How well do first-principles methods describe SrIBr (Pnma)?

### Band gap
| source | value | notes |
|---|---|---|
| mTASK | 5.95 eV | calculated |
| r²SCAN+D3(BJ) | 4.13 eV | calculated |
| DFT-PBEsol | 3.43 eV | calculated |
| optB88-vdW | 3.62 eV | calculated |
| DFT-HSE06 | 4.57 eV | calculated |
| HSE06+D3 | 4.48 eV | calculated |
| rev-vdW-DF2 | 3.57 eV | calculated |
| optB86b-vdW | 3.55 eV | calculated |
| r²SCAN+rVV10 | 4.02 eV | calculated |
| DFT-r2SCAN | 4.13 eV | calculated |
| r²SCANh | 4.73 eV | calculated |
| vdW-DF3-opt2 | 3.48 eV | calculated |
| experiment | 5.7 eV | optical gap, 78 K |